Computed values

Cd5ZnO6 (P-3m1), external pressure of 10 GPa
functional: LDA
atomic volume: 11.3 Å^3/atom

tellurium diiodide (TeI2) (P42/mnm)
functional: HSE06
theoretical band gap: 1.28 eV

ordered Ge0.75Si0.25 (R3m), (10-10) plane strained biaxially by -3%
functional: PW91
strain energy per atom: 21.20 meV/atom
mean biaxial stress (tension positive): -5.119 GPa

TiMoRe2 (Fm-3m), on the lattice of TiMoMn2
functional: PET-OMat-S (machine-learned potential)
remark: without LO-TO splitting
highest optical phonon frequency at Γ: 347 cm^-1

TiTaC2 (R-3m), +0.8% uniaxial strain along [1-100]
functional: PBEsol
strain averaged over the two transverse directions: -0.181 %

RbBe2BO3F2 (R32), -3% uniaxial deformation along [0001]
functional: PBEsol
CBM effective mass: 0.54 m_0

ordered Si0.5Ge2.5N4 (I-4), under biaxial strain of +1.5% in the (001) plane, other dimensions fixed
functional: PBEsol
remark: doubtful
harmonic mean of the directional hole effective masses: 1.465 m_0
strain energy per atom: 5.957 meV/atom

2H-tungsten diselenide, external pressure of 2 GPa
functional: GFN1-xTB (tight binding)
atomic volume: 18.2 Å^3/atom
measured: WSe2 (P63/mmc) at ambient pressure: volume = 20.15 Å³/atom (diffraction)

Na2CaNI (P4/mmm), -1.5% uniaxial strain along [100]
functional: PET-OMat-S (machine-learned potential)
strain energy per atom: 0.781 meV/atom
σ (uniaxial, tension positive): -0.719 GPa

α-scandium, (10-10) plane strained biaxially by +0.75%
functional: r²SCAN
atomic volume: 25.2 Å^3/atom
measured: unstrained Sc (P63/mmc): volume = 24.97 Å³/atom (diffraction)

Cs2RbBiF6 (Fm-3m)
functional: PBEsol
remark: doubtful
lowest zone-centre optic mode frequency (negative when imaginary): -87.53 cm^-1

ordered Hf0.75Zr0.25O2 (I-42m)
functional: SevenNet-l3i5 (machine-learned potential)
energy relative to the ordered Pmm2 structure: -0.464 meV/atom

platinum diselenide (PtSe2), nanosheet
functional: PET-OMat-S (machine-learned potential)
remark: without LO-TO splitting
highest optical phonon frequency at Γ: 222 cm^-1

HfCoSi (F-43m)
functional: PBE
atomic volume: 16.1 Å^3/atom

CdI2-type iron(II) bromide
functional: rev-vdW-DF2
electronic density of states near the Fermi level (within about 0.2 eV): 0.944 states/eV per atom
average v_F: 1.233 10⁵ m/s
spin polarization around the Fermi energy: -100 %
maximum local spin moment: 3.452 Bohr magnetons
measured: ordered moment = 3.9 μB (for Fe)

Cd2Zn2Se3Te (Pm)
functional: r²SCAN
theoretical band gap: 1.31 eV

In4S3Te3 (Cm)
functional: HSE06@PBE
remark: doubtful: the step to a band edge, which was taken from another method's bands, may not hold here
theoretical smallest direct gap: 0.577 eV

TaW5Mo2 (Pm)
functional: MACE-MPA-0 (machine-learned potential)
arithmetic mean of the Voigt and Reuss shear moduli: 133.8 GPa
aggregate Young's modulus Y (VRH): 355.3 GPa
Poisson's ratio (Voigt–Reuss–Hill average): 0.328
longitudinal sound speed in the polycrystalline material: 5.617 km/s
transverse acoustic velocity v_T in polycrystalline form: 2.845 km/s
Debye temperature from elastic constants: 375.1 K

CdTaVO6 (P-1)
functional: PBEsol0
theoretical band gap: 4.44 eV

purple plague (AuAl2)
functional: PBEsol
lowest zone-centre optic mode frequency (negative when imaginary): 229.2 cm^-1

NbTiAlC (P3m1)
functional: LDA
remark: doubtful: it includes the strain energy of another functional's geometry
ΔE_f: -0.71 eV atom⁻¹

HfZrGe2O8 (I-4), (001) plane strained biaxially by +1.5%
functional: PBEsol
ε_⊥ (normal to the (001) plane): -1.201 %

Hf2ZrSe6 (P-3m1), +1.6% biaxial strain in the (0001) plane
functional: GW (G0W0 from PBEsol)
theoretical band gap: 0.85 eV

ordered Mg0.25Zn0.75O (Cm), -1% uniaxial deformation along [001]
functional: rigid-ion Morse (force field)
atomic volume: 11.7 Å^3/atom

IrPt3Si4 (Pm), shear strain of +3% between the [001] and [010] directions
functional: PBE
⟨d_NN⟩: 2.420 Å
minimum first-shell coordination distance d_min of Pt: 2.414 Å
longest center-to-vertex distance in the Pt coordination polyhedron: 2.996 Å

Si5C3Ge2 (R3m)
functional: GFN1-xTB (tight binding)
remark: doubtful: it relaxed to a cell whose proportions differ from the given one's by over 8%
atomic volume: 15.3 Å^3/atom

ScGa2AlO6 (R3)
functional: PBEsol
harmonic mean of the directional hole effective masses: 2.173 m_0

ordered Zr0.6Hf0.4Se2 (I4/mmm), external pressure of 1.5 GPa
functional: PBEsol
remark: doubtful
electronic density of states near the Fermi level (within about 0.4 eV): 0.420 states/eV per atom

AgCuO4 (Imma), +1% uniaxial deformation along [010]
functional: MACE-MPA-0 (machine-learned potential)
atomic volume: 14.3 Å^3/atom

Ag3SnP7 (P21/m), (001) plane strained biaxially by +3%
functional: PET-MAD-S 1.6 (machine-learned potential)
strain energy per atom: 15.34 meV/atom
mean biaxial stress (tension positive): 3.820 GPa

Fe3Cu5 (P4mm)
functional: EAM (force field)
lowest zone-centre optic mode frequency (negative when imaginary): 118.7 cm^-1

lutetium tantalate (LuTaO4) (P2/c)
functional: WC
theoretical smallest direct gap: 4.398 eV